Formula; Symmetry; Case; Functional; Remark; Result; lab value
Ti5Nb; Pmmm; +2.4% biaxial strain in the (010) plane; DFT (LDA); -; theoretical band gap 0.00 eV; -
orthorhombic TiSiO4 (titanium orthosilicate); Pnc2, orthorhombic; (001) biaxial strain, ε_∥ = -3%, ε_⊥ = 0; RPBE; -; theoretical band gap 2.55 eV; -
rhombohedral Al2 La1 O6 Y1; R32, rhombohedral; -; DFT-HSE06; -; theoretical smallest direct gap 6.322 eV; -
rhombohedral ordered Ba0.5Sr0.5O; R-3m, rhombohedral; -; DFT-PBEsol; -; "density 4.164 g/cm³; mean distance to the nearest neighbour 2.342 Å; lattice constant a 4.058 Å; lattice constant c 21.55 Å; mean distance from the Sr site to its 2 nearest neighbours 2.218 Å"; -
tetragonal Ba2 O9 Sr1 Zr3; P4/mmm, tetragonal; -; DFT-HSE06; -; theoretical smallest direct gap 5.023 eV; -
Zn2SnSiO6; R3; -; rigid-ion Morse (force field); without LO-TO splitting; highest zone-center phonon 835 cm⁻¹; -
orthorhombic Al3 As2 P1; Imm2, orthorhombic; -; DFT-r2SCAN; doubtful: it includes the strain energy of another functional's geometry; formation energy -0.67 eV per atom; -
trigonal Cu2 In1 O4 Sc1; P-3m1, trigonal; -; DFT-HSE06; -; theoretical band gap 1.93 eV; -
tetragonal Ga1 N1 O2 Sr1; P4/mmm, tetragonal; same cell size and shape as SrFeNO2; AM05; -; theoretical band gap 0.00 eV; -
orthorhombic ordered GaP0.25As0.75; Amm2, orthorhombic; -; DFT-PBE; -; theoretical band gap 0.41 eV; GaP0.25As0.75 (alloy, F-43m): band gap 1.72 eV (film, photoluminescence)
orthorhombic B8 N7 Sb1; Fmm2, orthorhombic; -; vdW-DF-cx; doubtful: it includes the strain energy of another functional's geometry; formation energy -0.58 eV per atom; -
trigonal S10 Sn4 Zr1; P-3m1, trigonal; +1.6% equibiaxial strain in (0001); DFT (LDA); -; theoretical band gap 0.72 eV; -
zinc blende ZnO; -; sheared by +1.8% between the [001] and [110] axes; DFT-r2SCAN; -; theoretical smallest direct gap 1.100 eV; unstrained ZnO (zinc blende, F-43m): band gap 3.27 eV
orthorhombic Al3 As1 P2; Imm2, orthorhombic; -; PW91; doubtful; electron effective mass 0.33 electron masses; -
orthorhombic Ta2O5 (tantalum(V) oxide); Cmmm, orthorhombic; uniaxially strained by +3% along [001]; HSE06@PBE; -; theoretical band gap 3.80 eV; unstrained Ta2O5 (phase not stated): band gap 4.2 eV (300 K)
thenardite (anhydrous sodium sulfate); Fddd, orthorhombic; +3% equibiaxial strain in (001); WC; doubtful; hole mass (harmonic mean over directions) 5.744 m_e; -
tetragonal Hf3 Nb2 O10; I4/mmm, tetragonal; -; DFT (LDA); doubtful: it includes the strain energy of another functional's geometry; formation energy -3.46 eV per atom; -
InGaAl2N4; P3m1; +2% biaxial strain in the (11-20) plane, other dimensions held; SevenNet-0 (machine-learned potential); -; "energy relative to the unstrained cell 12.21 meV/atom; mean in-plane stress, positive in tension 7.696 GPa"; -
tetragonal germanium oxide; -; uniaxially strained by -1.6% along [100]; DFT-PBEsol; without LO-TO splitting; highest zone-center phonon 834 cm⁻¹; unstrained GeO2 (rutile-type, P42/mnm): highest zone-centre phonon 873 cm⁻¹ (300 K, micro-Raman spectroscopy)
orthorhombic ordered Sn0.5Si0.5O2; Cmmm, orthorhombic; +2.4% equibiaxial strain in (001); DFT (LDA); -; lowest optical phonon at the zone centre (negative if imaginary) 114.9 cm⁻¹; -
Ca5As3H; P63/mcm; +1% biaxial strain in the (0001) plane; B3LYP; -; theoretical smallest direct gap 1.593 eV; -
MgHfO3; R-3; -; MACE-MPA-0 (machine-learned potential); -; lowest optical phonon at the zone centre (negative if imaginary) 121.8 cm⁻¹; -
MnFeCo3Ni3; P-4m2; at 6 GPa; DFT-PBEsol; -; magnetic moment 1.32 μB per atom; -
tetragonal Ba2FeNbO6 (barium ferroniobate); P4/mmm, tetragonal; -; DFT-HSE06; -; theoretical band gap 0.00 eV; -